DFT results

K$_3$Ca$_2$SbO$_6$ (Fddd, orthorhombic), uniaxially strained by -3.6% along [010]
functional: HSE06@PBE
calculated band gap: 4.7 eV

Pb3WO5BrCl (Cmcm), -3% biaxial strain in the (010) plane
functional: PBEsol0
calculated band gap: 3.8 eV

Ga2AlN3 (P63mc)
functional: GW (G₀W₀@PBEsol)
calculated band gap: 3.9 eV
lab value: Ga2AlN3 (alloy, P63mc): band gap = 4.09 eV (film, photoluminescence peak)

ordered Si$_{0.5}$Ge$_{0.5}$ (Pm, monoclinic), uniaxially strained by -1% along [001]
functional: DFT (r2SCAN)
calculated band gap: 0.5 eV
lab value: Si0.5Ge0.5 (alloy, amorphous): optical gap = 1.45 eV (film, hydrogenated a-Si,Ge:H, about 50 at.% Ge, glow discharge, Tauc plot)

LiNb2AgO6 (R32)
functional: HSE06@PBE
calculated band gap: 3.4 eV

ordered Al$_{0.5}$In$_{0.5}$As (P3m1, trigonal)
functional: DFT (PBE)
calculated band gap: 0.0 eV

GeSi2O6 (C222), at 3 GPa
functional: hybrid DFT (HSE06)
calculated band gap: 6.7 eV

Pb$_2$SbI (P3m1, trigonal)
functional: RPBE
calculated band gap: 0.5 eV

Sb$_2$Se$_2$Te (R-3m, rhombohedral)
functional: HSE06@PBE
calculated band gap: 0.4 eV

ordered In$_{0.25}$Ga$_{0.75}$N (Pm, monoclinic)
functional: GLLB-SC
calculated band gap: 1.7 eV
lab value: In0.25Ga0.75N (alloy, P63mc): band gap = 2.55 eV (film, 105 nm, 295 K, optical transmission)

Al$_2$TaNbO$_8$ (Cm, monoclinic), (010) in-plane biaxial strain of +2.4%
functional: SCAN
calculated band gap: 4.2 eV

B20 iron monosilicide
functional: DFT (PBE)
calculated band gap: 0.2 eV
lab value: band gap = 0.06 eV (ε, B20)